DFT results

1. WSe2 (space group P-6m2): r2SCAN+rVV10 energy of formation -0.59 eV per atom [experiment: WSe2 (P63/mmc): formation enthalpy = -190 kJ/mol, or -0.64 eV per atom (at 298 K)]
2. HfOS (space group P4/nmm): r²SCAN energy of formation -2.75 eV per atom
3. Nb3Mo(PO4)6 (space group R3): r2SCAN+U energy of formation -2.66 eV per atom
4. Fr2Cu3NiF10 (space group P-1, No. 2): r2SCAN+U energy of formation -2.24 eV per atom
5. cerium sulfide iodide (space group Pbca, No. 61): r2SCAN+rVV10 energy of formation -2.09 eV per atom
6. HfPd8Zn2 (space group C2/m, No. 12): r²SCAN energy of formation -0.54 eV per atom
7. BaEuF5 (space group C2/c, No. 15): r²SCAN energy of formation -4.10 eV per atom
8. Mg2Ag (space group I4/mmm, No. 139): r²SCAN energy of formation -0.15 eV per atom